InGaAl8Sb10 (space group Cm, no. 8)
functional: DFT-PBEsol
remark: doubtful: it includes the strain energy of another functional's geometry
formation energy per atom: -0.11 eV per atom

vacancy-ordered double perovskite cesium hexachloroplatinate (space group Fm-3m, no. 225), (001)-plane biaxial strain: +1.5%, cell clamped out of plane
functional: GLLB-SC
remark: doubtful
effective mass of electrons: 1.06 m₀

Bi3TeSe2 (space group P-3m1), -1.5% biaxial strain in the (0001) plane
functional: PBE+D3(BJ)
ε⊥ (normal to the (0001) plane): 1.760 %

CdZnO2 (space group R3m, no. 160)
functional: DFT-PBE
lowest q = 0 optical phonon frequency ν_opt (minus sign if imaginary): 62.73 1/cm

Sn3Si7 (space group R3m, no. 160), (0001)-plane biaxial strain: -3%, cell clamped out of plane
functional: PET-OMAD-S (machine-learned potential)
ΔE vs. the undeformed cell: 23.16 meV per atom
average in-plane stress (tensile positive): -5.493 GPa

Ca3WO6 (tricalcium tungstate) (space group R-3, no. 148), under 8 GPa
functional: AM05
computed VBM–CBM gap: 3.47 eV
measured: Ca3WO6 (P21/c) at ambient pressure: band gap 3.6 eV (powder, diffuse reflectance)

WSe2 (tungsten diselenide), 2D sheet, using the WS2 cell parameters
functional: DFT-r2SCAN
electron affinity: 3.50 eV

CoNiGe2 (space group P21, no. 4)
functional: DFT-PBEsol
density of electronic states g(E) within roughly 0.2 eV on either side of the Fermi level: 0.508 states/eV per atom

MnGa (space group Pm-3m, no. 221)
functional: DFT-PBE
V/N: 12.9 A^3/atom

Pd6Ge2Si (space group P-6, no. 174), ε_biax = -1.2% in the (0001) plane
functional: DFT-PBEsol
density of electronic states g(E) within roughly 0.2 eV on either side of the Fermi level: 0.206 states/eV per atom
ΔE vs. the undeformed cell: 1.540 meV per atom
average in-plane stress (tensile positive): -1.297 GPa

WRu11 (space group R32, no. 155)
functional: GFN1-xTB (tight binding)
remark: without LO-TO splitting
highest-frequency Γ mode without LO–TO splitting: 207 1/cm

GeC (space group Fm-3m), on the lattice of SiC
functional: DFT-PBEsol
bulk modulus B: 443 GPa

β-LiAl (space group Fd-3m)
functional: DFT-PBEsol
formation energy per atom: -0.18 eV per atom
measured: formation enthalpy -13 kcal/mol (298 K)

ReWS3Se (space group P3m1)
functional: PBE+D3(BJ)
D(EF): 0.336 states/eV per atom
max. atomic spin moment ms: 0.360 μB

Cd2Zn3S3Se2 (space group R3m, no. 160)
functional: WC
harmonic mean of the directional hole effective masses: 0.336 m₀

InSbSe2Te (space group R3m, no. 160), ε_biax = +1% in the (0001) plane
functional: PBE+D3(BJ)
ε⊥ (normal to the (0001) plane): -1.212 %

NbRu2Pt (space group Fm-3m, no. 225)
functional: DFT-r2SCAN
remark: without LO-TO splitting
highest-frequency Γ mode without LO–TO splitting: 147 1/cm

Co3PtGeSi3 (space group R3, no. 146), ε_biax = -0.75% in the (11-20) plane
functional: PET-OMat-S (machine-learned potential)
ΔE vs. the undeformed cell: 1.330 meV per atom
average in-plane stress (tensile positive): -2.286 GPa

MgCdZnO3 (space group P3m1, no. 156), (0001)-plane biaxial strain: -3%, cell clamped out of plane
functional: rSCAN
computed VBM–CBM gap: 1.85 eV

wurtzite aluminum nitride (space group P63mc, no. 186)
functional: DFT-PBE
remark: without LO-TO splitting
highest-frequency Γ mode without LO–TO splitting: 708 1/cm
measured: AlN (F-43m): highest zone-centre phonon 646 cm⁻¹ (film, infrared spectroscopic ellipsometry)

NbP (niobium phosphide) (space group I41md, no. 109), (100)-plane biaxial strain: -4.5%, cell clamped out of plane
functional: DFT-PBEsol
computed VBM–CBM gap: 0.00 eV
measured: unstrained NbP (non-centrosymmetric tetragonal, I41md): band gap 0 eV (metallic, no gap)

NaSbSe2 (space group R-3m, no. 166)
functional: MACE-MPA-0 (machine-learned potential)
V/N: 26.7 A^3/atom

wurtzite beryllium telluride, ε_biax = -3.6% in the (0001) plane
functional: DFT (LDA)
lowest q = 0 optical phonon frequency ν_opt (minus sign if imaginary): 66.18 1/cm
mean clamped-ion dielectric constant: 7.748
measured: unstrained BeTe (zinc blende, F-43m): electronic permittivity 7 (298 K, infrared reflection)

AlInCu2 (space group P2/m, no. 10)
functional: SevenNet-l3i5 (machine-learned potential)
remark: doubtful: it relaxed to a cell whose proportions differ from the given one's by over 8%; without LO-TO splitting
highest-frequency Γ mode without LO–TO splitting: 272 1/cm